DFT results

Crystal & Space group & Case & lab value & Theory & Result \\
\hline
Li$_2$MgSn$_3$ & P$\bar{3}$m1 & - & - & DFT (r2SCAN) & volume 22 Å^3/atom \\
MgZrN$_2$ & P$\bar{6}$m2 & - & - & hybrid DFT (HSE06) & calculated E$_{gap}$ 1.5 eV \\
LuSc$_2$Tc & P4/mmm & - & - & r²SCAN+rVV10 & volume 22 Å^3/atom \\
ScTeCl & Cmcm & - & - & DFT (r2SCAN) & optical dielectric constant 7.23 \\
NaCl-type indium monotelluride & - & - & InTe (I4/mcm): formation enthalpy = -17.2 kcal/mol (298 K) & DFT (PBE) & formation enthalpy -0.3 eV per atom \\
PdBr$_2$ (palladium(II) bromide) & P2$_1$/c & gap: HSE06, wavelength: 589, thickness: 500 & - & an independent-particle absorption spectrum (r²SCAN, shifted to HSE06's gap) & calculated offset of the absorption edge above E$_g$ 0.05 eV; difference in optical absorption threshold between polarizations 0.20 eV; abs. coeff. (589 nm) 4.75 per μm; maximum theoretical power conversion efficiency (PCE) of a solar absorber layer 500 nm thick 20.2 %; refractive index at 589 nm 5.46; optical birefringence at 589 nm 3.325 \\
NaZnF3 & R3c & - & NaZnF3 (Pnma): volume = 11.72 Å³/atom (293 K, diffraction) & DFT (r2SCAN) & volume 12 Å^3/atom \\
LiAgCl$_2$ & P4/mmm & - & - & r²SCAN+rVV10 & volume 20 Å^3/atom \\